Calculated properties

Compound, Symmetry, System, Method, Remark, Result, measured
tetragonal In3AsSb2, No. 119, +2.25% biaxial strain in the (001) plane, PET-MAD-S 1.6 (machine-learned potential), -, lowest optical phonon at the zone centre (negative if imaginary) 43.52 cm⁻¹, -
trigonal GaB3N2P2, No. 156, -, PET-OMat-S (machine-learned potential), without LO-TO splitting, top optical phonon 955 cm⁻¹, -
LiHfZr2, Pmm2, at 6 GPa, DFT (PBEsol), -, density of states within about 0.2 eV of the Fermi level 1.122 states/eV per atom, -
Cu3Au-type ZrIr3, -, -, DFT (PBEsol), -, volume 15.2 Å³ per atom, volume 15.33 Å³/atom (diffraction)
orthorhombic GaAl2BP4, No. 25, -, MACE-MPA-0 (machine-learned potential), -, volume 18.4 Å³ per atom, -
Mg6ZnS7, R-3m, "-2.25% biaxial strain in the (0001) plane, other dimensions held", DFT (PBE), -, "energy relative to the unstrained cell 11.03 meV/atom; mean in-plane stress, positive in tension -4.660 GPa", -
Ti2S3Se, -, ultrathin sheet, DFT (PBEsol), doubtful, density of states within about 0.2 eV of the Fermi level 0.186 states/eV per atom, -
CuMnVO4, Cmcm, -, PBE+U, -, largest spin moment on one atom 4.590 μB, -
orthorhombic MnFePtNi, No. 47, -, DFT (PBEsol), not the ground state, volume 12.1 Å³ per atom, -
Bi2Al2As3Br3, -, ultrathin sheet, HSE06@PBE, -, theoretical band gap 1.50 eV, -
antifluorite beryllium carbide, -, "-2.25% uniaxial strain along [111], other dimensions held", DFT (PBEsol), -, mean electron mass 0.30 electron masses, -
FeGa3, P42/mnm, -, DFT (PBE), -, volume 16.2 Å³ per atom, volume 16.12 Å³/atom (diffraction)